1. AgGaSn2 [P4/mmm]: DFT (PBEsol) (remark: without LO-TO splitting) highest Γ-point phonon frequency 122 cm^-1
2. AuIn3As2Te2 [P-4m2], constrained to the AgIn3As2Te2 lattice: DFT (PBEsol) (remark: without LO-TO splitting) highest Γ-point phonon frequency 203 cm^-1
3. TiIrPtAu [Pmmm]: r2SCAN meta-GGA (remark: without LO-TO splitting) highest Γ-point phonon frequency 201 cm^-1
4. kesterite Ag2ZnSiS4, under uniaxial strain of -0.8% in the [110] direction: DFT (PBEsol) (remark: without LO-TO splitting) highest Γ-point phonon frequency 487 cm^-1
5. In3BN2P2 [P-4m2]: MACE-MPA-0 (machine-learned potential) (remark: without LO-TO splitting) highest Γ-point phonon frequency 470 cm^-1
6. PdNiGa2 [P4/mmm]: DFT (PBEsol) (remark: without LO-TO splitting) highest Γ-point phonon frequency 214 cm^-1
7. ordered Hf0.5Zr0.5Au [Pmmm]: HSE06 hybrid DFT (remark: without LO-TO splitting) highest Γ-point phonon frequency 168 cm^-1
8. Cu2ZnSnS4 [I-42m], under uniaxial strain of +1.5% in the [100] direction: PET-OMat-S (machine-learned potential) (remark: without LO-TO splitting) highest Γ-point phonon frequency 325 cm^-1; vs experimental value: unstrained Cu2ZnSnS4 (I-4): highest zone-centre phonon = 352 cm⁻¹ (single crystal, polarised Raman scattering)
9. ordered Hg0.25Zn0.75Se0.25Te0.75 [Pmm2], +3.38% [100]/[010] shear strain: DFT (PBEsol) (remark: without LO-TO splitting) highest Γ-point phonon frequency 196 cm^-1
10. ordered Hf1.5Ti0.5Pd [P4mm], (001)-plane biaxial strain: -1.6%: DFT (PBEsol) (remark: without LO-TO splitting) highest Γ-point phonon frequency 261 cm^-1
11. MnCo4Ga3 [R-3m], (0001)-plane biaxial strain: -1.2%: DFT (PBEsol) (remark: without LO-TO splitting) highest Γ-point phonon frequency 283 cm^-1
12. SrPdAuSi2 [I-4m2], under uniaxial strain of -1.2% in the [110] direction: DFT (PBEsol) (remark: without LO-TO splitting) highest Γ-point phonon frequency 355 cm^-1